BiTaS$_{2}$Se$_{2}$ in P3m1, 3 GPa; PBE+D3(BJ); density of states within about 0.2 eV of the Fermi level: 0.681 states/eV per atom
K$_{2}$TaSbO$_{6}$ in Fm-3m; DFT (PBE) (remark: doubtful); hole mass (harmonic mean over directions): 1.385 m_e
TaNb in Cmmm; SevenNet-l3i5 (machine-learned potential); volume: 18 Å³ per atom
BaPbRu$_{2}$O$_{6}$ in Imm2; SevenNet-0 (machine-learned potential); shear modulus (Hill average): 36.14 GPa; Young's modulus (Hill average): 99.40 GPa
SrFe$_{2}$SnO$_{6}$ in P4/mmm; DFT (PBE); volume: 11 Å³ per atom
GaAl$_{2}$N$_{3}$ in P3m1; GW (G0W0 from PBE); theoretical smallest direct gap: 4.420 eV; vs experiment: GaAl2N3 (alloy, P63mc): band gap = 4.87 eV (film, optical transmittance and reflectance)
strontium plumbate in Pm-3m; SevenNet-0 (machine-learned potential); elastic Debye temperature: 378.0 K
strontium aluminum tantalate in I4/m; PET-OMat-S (machine-learned potential); volume: 12 Å³ per atom